Within r²SCAN, S substituting for Te in LiCu3TiTe4 (space group P-43m) (1 in 16) is found to have a lattice parameter a of 6.047 angstrom, an average of the 5 shortest interatomic distances from the doping site of 2.360 angstrom and a per-atom volume change ΔV/V_0 of -1.939 %.
HfTiPt₂Se₈ (space group No. 5) was studied in rVV10, where its lattice parameter a equals 12.21 angstrom, its b lattice parameter equals 7.202 angstrom, its cell parameter along the c axis equals 6.470 angstrom, its calculated density equals 7.291 g/cm3, its mean nearest-neighbor separation equals 2.559 angstrom and its lattice angle β of the conventional cell equals 92.24 deg.
Within r²SCAN, Hg4BiS2Cl5 (space group P21) is found to have a lattice parameter a of 8.134 angstrom, a b lattice parameter of 10.49 angstrom, a cell parameter along the c axis of 8.898 angstrom and a lattice angle β of the conventional cell of 112.4 deg. Experimentally, it has a = 8.015, b = 10.457, c = 8.753 Å (powder X-ray diffraction, on the paper's own axes).
Within PBEsol, Ta₃TiC₃Si (space group No. 8) is found to have a lattice parameter a of 9.960 angstrom, a b lattice parameter of 3.047 angstrom, a cell parameter along the c axis of 6.953 angstrom, a calculated density of 10.63 g/cm3, a mean nearest-neighbor separation of 2.192 angstrom and a lattice angle β of the conventional cell of 104.2 deg.
LaScAl₂O₆ (space group No. 44) was studied in PBEsol, where its lattice parameter a equals 5.291 angstrom, its b lattice parameter equals 7.399 angstrom, its cell parameter along the c axis equals 5.216 angstrom, its calculated density equals 5.429 g/cm3, its mean nearest-neighbor separation equals 1.958 angstrom and its minimum interatomic distance equals 1.873 angstrom.
Within r²SCAN, TiMo₆ (space group No. 69) is found to have a lattice parameter a of 3.150 angstrom, a b lattice parameter of 4.483 angstrom, a cell parameter along the c axis of 31.08 angstrom, a calculated density of 9.437 g/cm3, a mean nearest-neighbor separation of 2.714 angstrom and a minimum interatomic distance of 2.706 angstrom.
Within r²SCAN, ZnAl₂Se₄ (space group No. 121) is found to have a lattice parameter a of 5.449 angstrom and a cell parameter along the c axis of 11.31 angstrom.
Within HSE06, Ru_Ta in Na₃TaS₄ (space group No. 121) (1 out of 5) is found to have a lattice parameter a of 6.189 angstrom, a cell parameter along the c axis of 11.79 angstrom, an average of the 4 shortest interatomic distances from the doping site of 2.182 angstrom and a per-atom volume change ΔV/V_0 of -0.735 %.
Sc4BiSb2 (space group I-42d) was studied in r²SCAN, where its lattice parameter a equals 8.770 angstrom and its cell parameter along the c axis equals 8.707 angstrom.
Within r2SCAN+rVV10, Al_Sn (4-fold site) in SnS (space group No. 38) (8.33% Al-doped) is found to have a lattice parameter a of 3.948 angstrom, a b lattice parameter of 9.233 angstrom, a cell parameter along the c axis of 8.279 angstrom, an average of the 4 shortest interatomic distances from the doping site of 2.294 angstrom and a per-atom volume change ΔV/V_0 of -1.893 %.
Within r²SCAN, Zn substituting for Ge (next to 2 Ge and 8 Hf) in Hf4MoGe3 (space group C2/c) (1 in 12) is found to have a lattice parameter a of 11.68 angstrom, a b lattice parameter of 10.42 angstrom, a cell parameter along the c axis of 5.266 angstrom, an average of the 10 shortest interatomic distances from the doping site of 2.737 angstrom and a per-atom volume change ΔV/V_0 of 0.031 %.
MnRh₅Cu₂ (space group No. 139) was studied in r²SCAN, where its lattice parameter a equals 3.799 angstrom and its cell parameter along the c axis equals 14.66 angstrom.
Within r²SCAN, Ga_Co (site 2 of 3) in Ti₆Co₅Cu (space group No. 71) (1 out of 10) is found to have a lattice parameter a of 4.274 angstrom, a b lattice parameter of 6.024 angstrom, a cell parameter along the c axis of 12.82 angstrom, an average of the 8 shortest interatomic distances from the doping site of 2.670 angstrom and a per-atom volume change ΔV/V_0 of 1.625 %.
Within r²SCAN, H_N in WC-type TaN (12.5% H-doped) is found to have a lattice parameter a of 2.927 angstrom, a cell parameter along the c axis of 2.912 angstrom, an average of the 6 shortest interatomic distances from the doping site of 2.245 angstrom and a per-atom volume change ΔV/V_0 of 0.355 %.
Cd_Al in CaCu₂AlS₄ (space group No. 121) (1 out of 4) was studied in r²SCAN, where its lattice parameter a equals 6.349 angstrom, its cell parameter along the c axis equals 7.541 angstrom, its average of the 4 shortest interatomic distances from the doping site equals 2.483 angstrom and its per-atom volume change ΔV/V_0 equals 1.122 %.
La₃Pt₂ (space group No. 148) was studied in r²SCAN, where its lattice parameter a equals 9.134 angstrom and its cell parameter along the c axis equals 17.39 angstrom.
Within r²SCAN, Sn5Ge7 (space group P3m1) is found to have a lattice parameter a of 4.264 angstrom and a cell parameter along the c axis of 21.23 angstrom.
Within r²SCAN, Y₂Sc₃InN₆ (space group No. 47) is found to have a lattice parameter a of 3.300 angstrom, a b lattice parameter of 4.667 angstrom and a cell parameter along the c axis of 9.921 angstrom.
Fe₆CoPtNi₄ (space group No. 8) was studied in r²SCAN, where its lattice parameter a equals 10.82 angstrom, its b lattice parameter equals 3.647 angstrom and its cell parameter along the c axis equals 7.968 angstrom.
Within r²SCAN, CoTl₂GeO₆ (space group No. 146) is found to have a lattice parameter a of 5.393 angstrom and a cell parameter along the c axis of 13.55 angstrom.
Br substituting for S (site 3 of 3) in Zn2SSe (space group Pm) (1 in 6) was studied in r²SCAN, where its lattice parameter a equals 6.847 angstrom, its b lattice parameter equals 3.971 angstrom, its cell parameter along the c axis equals 9.686 angstrom, its average of the 4 shortest interatomic distances from the doping site equals 2.670 angstrom and its per-atom volume change ΔV/V_0 equals 4.017 %.
CsKPtTe2 (space group Imm2) was studied in HSE06, where its lattice parameter a equals 4.028 angstrom, its b lattice parameter equals 8.287 angstrom, its cell parameter along the c axis equals 10.90 angstrom, its calculated density equals 5.682 g/cm3, its mean nearest-neighbor separation equals 3.059 angstrom and its average distance between Cs and its 17 nearest neighbours equals 4.184 angstrom.
Sb substituting for Hf in Hf2Ge (space group I4/mcm) (1 in 16) was studied in r²SCAN, where its lattice parameter a equals 6.625 angstrom, its cell parameter along the c axis equals 5.283 angstrom, its average of the 15 shortest interatomic distances from the doping site equals 3.252 angstrom and its per-atom volume change ΔV/V_0 equals 0.620 %.
Within r²SCAN, Be_Zn in chalcopyrite ZnSnSb₂ (1 out of 8) is found to have a lattice parameter a of 6.290 angstrom, a cell parameter along the c axis of 12.59 angstrom, an average of the 4 shortest interatomic distances from the doping site of 2.505 angstrom and a per-atom volume change ΔV/V_0 of -1.368 %.
TaNb₂W₅ (space group No. 139) was studied in r²SCAN, where its lattice parameter a equals 4.541 angstrom and its cell parameter along the c axis equals 12.84 angstrom.
Ta₃Nb₃AsP₅ (space group No. 1) was studied in PBEsol, where its lattice parameter a equals 3.331 angstrom, its b lattice parameter equals 3.342 angstrom and its cell parameter along the c axis equals 17.15 angstrom.
Within r²SCAN, Ga substituting for Ge (site 1 of 2) in SrMgRh2Ge2 (space group P4mm) (1 in 8) is found to have a lattice parameter a of 4.123 angstrom, a cell parameter along the c axis of 7.274 angstrom, an average of the 4 shortest interatomic distances from the doping site of 2.503 angstrom and a per-atom volume change ΔV/V_0 of 0.147 %.
Within r²SCAN, W substituting for Pt in PtIn2 (space group Fm-3m) (1 in 8) is found to have a lattice parameter a of 6.424 angstrom, an average of the 8 shortest interatomic distances from the doping site of 2.786 angstrom and a per-atom volume change ΔV/V_0 of 0.953 %.
Be_Ni (14-fold site) in Ti₃Ni₄ (space group No. 148) (1 out of 16) was studied in r²SCAN, where its lattice parameter a equals 11.18 angstrom, its cell parameter along the c axis equals 4.994 angstrom, its average of the 14 shortest interatomic distances from the doping site equals 2.704 angstrom and its per-atom volume change ΔV/V_0 equals 0.161 %.
Zr substituting for Hf in SrHfPt (space group P4/nmm) (1 in 8) was studied in r²SCAN, where its lattice parameter a equals 4.701 angstrom, its cell parameter along the c axis equals 7.384 angstrom, its average of the 4 shortest interatomic distances from the doping site equals 2.698 angstrom and its per-atom volume change ΔV/V_0 equals 0.184 %.
LaYS2 (space group R-3m) was studied in r²SCAN, where its lattice parameter a equals 3.997 angstrom and its cell parameter along the c axis equals 20.14 angstrom.
Au_Co (next to 6 Co and 6 Ru) in Ru₂IrCo₂ (space group No. 160) (25% Au-doped) was studied in PBEsol, where its lattice parameter a equals 2.657 angstrom, its cell parameter along the c axis equals 32.10 angstrom, its average of the 12 shortest interatomic distances from the doping site equals 2.760 angstrom and its per-atom volume change ΔV/V_0 equals 5.365 %.